First-principles data

tetragonal Hf₂Ni₂GaSb (I-42d, tetragonal) / SevenNet-l3i5 (machine-learned potential) / compression modulus 137 GPa
Mn2NiAl3 (P4/mmm) / HSE06 hybrid DFT / net magnetic moment μ 1.2 μB/atom
hexagonal rhodium monophosphide (RhP) (P6₃/mmc, hexagonal) / DFT-LDA / volume 14 Å³/atom
tetragonal BaMg₂AgGe (I4mm, tetragonal) / HSE06 hybrid DFT / DOS within ~0.2 eV of EF 0.376 states/eV per atom
tetragonal ZnLaSn (I4/mmm, tetragonal) / AM05 / calculated band-gap energy 0.0 eV
rhombohedral In₇P₂As₄Sb (R3m, rhombohedral) / r2SCAN meta-GGA / lattice parameter along the a axis 4.323 angstrom / c 74.24 angstrom / calculated density 5.335 g/cm3 / ⟨dNN⟩ 2.623 angstrom
tetragonal SrIr₂As₂ (I4/mmm, tetragonal) / WC / DOS within ~0.2 eV of EF 0.427 states/eV per atom
cubic Zn₆ZrO₈ (Fm-3m, cubic) / DFT (PBEsol) / minimum optical phonon frequency ω_min at the Γ point (imaginary modes negative) 40.12 1/cm / optical anisotropy Δn (ne − no) 0.000
rhombohedral NiAlPSe (R3m, rhombohedral) / r2SCAN meta-GGA / E_form -0.4 eV atom⁻¹
cubic VIr₃ (Pm-3m, cubic), uniaxial strain ε = +1.5% along [001] / DFT (PBEsol) / volume 14 Å³/atom; vs experiment: unstrained VIr3 (Pm-3m): volume = 13.83 Å³/atom (diffraction)
CoAu2CuSn2 (Immm), -1.5% uniaxial strain along [100] / AM05 (remark: not the ground state) / DOS within ~0.2 eV of EF 0.628 states/eV per atom / near-EF spin polarization -31.63 % / largest single-site spin moment (m_max) 0.795 μB
monoclinic Cu₂NiSiO₄ (P2/m, monoclinic) / PBEsol+U / largest single-site spin moment (m_max) 1.758 μB
orthorhombic Ti₂Ta (Cmcm, orthorhombic) / DFT-LDA / calculated band-gap energy 0.0 eV
Ge5Sn (Imm2) / r2SCAN meta-GGA / calculated density 5.393 g/cm3 / ⟨dNN⟩ 2.486 angstrom / lattice parameter along the a axis 4.117 angstrom / b-axis length 12.36 angstrom / c 5.835 angstrom / average distance from the Sn site to its 4 nearest neighbors 2.628 angstrom
tetragonal Ca₂IrInN (P4/mmm, tetragonal) / PET-OMat-S (machine-learned potential) / G_VRH 33.46 GPa / VRH Young's modulus 87.17 GPa / elastic stiffness constant C11 107.8 GPa / elastic stiffness constant C12 9.30 GPa / elastic stiffness constant C13 54.64 GPa / elastic stiffness constant C33 345.1 GPa
InCdGaF6 (P312), +3.6% biaxial strain in the (0001) plane / evGW0@r²SCAN / calculated minimum vertical band gap 5.774 eV
monoclinic Ca₂Ge₃O₈ (C2/m, monoclinic) / HSE06 hybrid DFT / calculated minimum vertical band gap 5.382 eV
triclinic WRu₂ (P-1, triclinic) / DFT (PBEsol) (remark: without LO-TO splitting) / highest-frequency Γ mode without LO–TO splitting 247 1/cm
TaIn2F8 (C2/m) / HSE06 hybrid DFT / DOS within ~0.4 eV of EF 0.043 states/eV per atom
trigonal PbSi₄C₄Sn (P3m1, trigonal) / DFT-LDA / DOS within ~0.2 eV of EF 0.168 states/eV per atom
In5P3As2 (I-4m2) / TASK / calculated band-gap energy 1.2 eV; vs experiment: In5P3As2 (alloy, F-43m): band gap = 0.93 eV (film, 4 K, photoluminescence)
hexagonal Ba₂Mg₂As₂O (P6₃/mmc, hexagonal), lattice fixed to that of Ba₂Mg₂Sb₂O / N12-SX / calculated minimum vertical band gap 1.480 eV
CrFe2Ir9 (P-3m1) / r2SCAN meta-GGA / E_form -0.1 eV atom⁻¹
rhombohedral calcium iodide (CaI₂) (R-3m, rhombohedral) / PET-MAD-S 1.6+D3(BJ) (machine-learned potential) / volume 40 Å³/atom
cubic CaHfIrAl (F-43m, cubic) / DFT (PBEsol) / n(193 nm) 1.386 / extinction coefficient at 193 nm 2.224 / n_avg (long-wavelength limit, mean over directions) 4.598 / optical anisotropy Δn (ne − no) 0.000
monoclinic Sn₂Cd₂SeTe₃ (Pm, monoclinic) / r2SCAN meta-GGA / mh* (harmonic average over directions) 0.539 m_e / highest zone-center phonon frequency of the computed cell 170.8 1/cm
Fe4Cu5 (I4/mmm) / HSE06 hybrid DFT (remark: doubtful: it relaxed to a cell whose proportions differ from the given one's by over 8%) / calculated band-gap energy 0.0 eV
Ta2MoN3 (R32), +2% uniaxial strain along [0001] / vdW-DF3-opt1 / volume 11 Å³/atom
Ga2Al2PAs3 (Fmm2), -1.5% biaxial strain in the (001) plane / DFT (PBEsol) / calculated band-gap energy 1.1 eV
Cs6OPo2 (P-3m1) / r2SCAN meta-GGA / lattice parameter along the a axis 8.323 angstrom / c 6.741 angstrom / calculated density 5.056 g/cm3 / ⟨dNN⟩ 3.128 angstrom
rhombohedral HgMg₂S₂Se (R3m, rhombohedral) / HISS+SOC / compression modulus 59 GPa
SiTe2 (C2/c) / HSE06+D3 / highest zone-center phonon frequency of the computed cell 427.8 1/cm